MACE-MPA-0 (machine-learned potential) run on ZnMgSi2N4 in P21, neutral Mg-on-Zn antisite defect, 32-atom cell, chemical potentials of the pure elements finished: E_f = -1.58 eV
DFT (r2SCAN) run on TiNiGa in P-62m, (10-10) surface, 5.8 Å film finished: calculated electronic band gap = 0.00 eV
PW91 run on ordered Sn0.625Si0.375 in P-43m finished: calculated electronic band gap = 0.00 eV
PET-OMat-S (machine-learned potential) run on SnMgAs2 in R3m, (11-20) face, thickness t = 6.4 Å finished: surface energy per unit area = 0.50 J m-2
DFT (PBE) run on V2WNbO8 in Cmm2, neutral Nb-on-vanadium antisite defect (site 2 of 2), 24-atom cell, chemical potentials of the pure elements (remark: doubtful: it includes the strain energy of another functional's geometry) finished: E_f = 0.38 eV
DFT (PBE) run on InAlS3 in R-3, I substituting for S, 1 in 18 (remark: doubtful) finished: lattice constant c = 17.83 Å, mean distance between the dopant and its 4 nearest neighbours = 3.090 Å, ΔV/V (per-atom volumes) = 5.007 %
HSE06@PBE run on cubic K2SiF6 in Fm-3m, (110) surface, 11.7 Å film finished: calculated electronic band gap = 8.85 eV; vs experimental value: bulk K2SiF6 (Fm-3m): optical gap 9.6 eV (powder, 7.3 K, exciton peak in synchrotron VUV luminescence excitation spectrum)
DFT (PBEsol) run on CoIrGeSi in P21, neutral Si vacancy defect, supercell of 32 atoms finished: N(E) within ~0.4 eV of EF = 0.580 states/eV per atom, spin polarisation near the Fermi level = -20.28 %, M_tot per cell = 3.024 Bohr magnetons, largest on-site spin moment = 0.520 Bohr magnetons